Calculated properties

| formula | symmetry | case | theory | remark | result | observed |
|---|---|---|---|---|---|---|
| potassium silver fluoride (K2AgF5) | P4/mmm | - | HSE06 | doubtful: it relaxed to a cell whose proportions differ from the given one's by over 8% | enthalpy of formation -1.93 eV per atom | - |
| tetragonal silicon disulfide | - | -0.5% uniaxial deformation along [100] | PET-OMat-S (machine-learned potential) | without LO-TO splitting | highest phonon wavenumber at q = 0 (without LO–TO splitting) 528 1/cm | unstrained SiS2 (bulk chain structure of edge-sharing tetrahedra, Ibam): highest zone-centre phonon 630 cm⁻¹ (Raman) |
| CaInSiH | P3m1 | on the lattice of CaInGeH | PBEsol | - | computed lowest direct bandgap 1.082 eV | - |
| La-Co-Al compound LaCoAl5 | P4/mmm | at 4.5 gigapascals | HSE06 | - | density of states N(E) averaged over approximately EF ± 0.2 eV 0.207 states/eV per atom | - |
| Fe2P | I4/mcm | - | PBEsol | - | enthalpy of formation -0.39 eV per atom | Fe2P (P-62m): formation enthalpy -163 kJ/mol (298 K) |
| zinc mercury sulfide (Zn3HgS4) | P-43m | - | HSE06 | - | computed band gap 2.25 eV | - |
| Mg2Al2Te4Se | P-3m1 | -0.5% uniaxial deformation along [1-100] | r2SCAN+D3(BJ) | - | mean atomic volume 28.2 A^3/atom | - |
| HfN | P-62m | - | WC | - | computed band gap 0.00 eV | HfN (Fm-3m): band gap 0 eV (a metal, no gap) |
| silver cadmium gallium telluride (AgCd2GaTe4) | I-42m | - | PET-OMat-S (machine-learned potential) | - | C44 20.30 GPa; Poisson's ratio νH in the Hill approximation 0.325; longitudinal wave velocity of the polycrystalline aggregate 3.179 km s⁻¹; polycrystalline transverse sound velocity 1.617 km s⁻¹; Debye temperature derived from elastic moduli 166.6 K | - |
| Li-Tl compound Li3Tl | Fm-3m | (111) biaxial strain, ε = +0.5% | WC | - | computed band gap 0.00 eV | - |
| VCoSi | F-43m | +0.8% biaxial strain in the (001) plane | LDA | - | mean atomic volume 12.6 A^3/atom | unstrained VCoSi (Pnma): volume 12.23 Å³/atom (293 K, diffraction) |
| Ge2Sn4SiC | Amm2 | -0.8% uniaxial strain along [100] | r2SCAN+D3(BJ)-ATM | - | density of states N(E) averaged over approximately EF ± 0.2 eV 0.143 states/eV per atom; total energy per atom referenced to zero strain 0.444 meV per atom; uniaxial stress (tension positive) -0.646 GPa | - |
| Ag4TiTe2S2 | C2 | - | HSE06 | - | mass density 5.665 g/cm^3; average nearest-neighbor distance ⟨dNN⟩ 2.503 angstrom; a-axis lattice constant 13.33 angstrom; unit-cell edge length b 6.269 angstrom; lattice constant c 6.250 angstrom; lattice angle β of the conventional cell 116.3 degrees | - |
| La-Ag-Al compound LaAgAl6 | P4/mmm | - | PET-OMat-S (machine-learned potential) | - | lowest zone-center optical phonon frequency (negative if imaginary) 50.35 1/cm | - |
| Ca2BiSbO6 | R3 | - | r²SCAN | - | total (electronic + ionic) dielectric constant 18.0 | - |
| MnGa | P213 | at 5 GPa | PBEsol | - | lowest zone-center optical phonon frequency (negative if imaginary) 84.68 1/cm | - |
| cadmium mercury zinc selenide (Cd2HgZnSe4) | Cm | (001) biaxial strain, ε = +0.8% | HSE06 | - | computed lowest direct bandgap 1.086 eV; total energy per atom referenced to zero strain 0.728 meV per atom; avg. in-plane stress (+ = tension) 0.528 GPa | - |
| SnTaNbO6 | Cm | +0.5% biaxial strain in the (001) plane | r²SCAN | - | mean atomic volume 14.9 A^3/atom | - |
| TaNb3C2Se4 | Cm | - | LDA | doubtful: it includes the strain energy of another functional's geometry | enthalpy of formation -0.85 eV per atom | - |
| Li2BiSbTe4 | P2/m | - | PBEsol | - | bulk modulus K 35 GPa | - |
| Ti-Pt-Pd-Zn compound TiPtPdZn | I-4m2 | cell parameters taken from ScPtPdZn | r²SCAN | doubtful: two programs disagree under PBEsol | intraband plasma frequency ωp (E ∥ c) 2.152 eV; ρλ figure of merit for c-axis transport 30.59 10⁻¹⁶ Ω m² | - |
| CSbO3 | R-3m | on the lattice of CBiO3 | HSE06+D3 | - | average nearest-neighbor distance ⟨dNN⟩ 1.531 angstrom; mean Sb-site bond distance (CN = 6) 2.531 angstrom | - |
| sodium silver scandium chloride (NaAg2ScCl6) | R-3 | +2% uniaxial deformation along [1-100] | PBEsol | - | total (electronic + ionic) dielectric constant 10.2 | - |
| Na2KPS4 | I-42m | - | LDA | - | mean atomic volume 23.2 A^3/atom | - |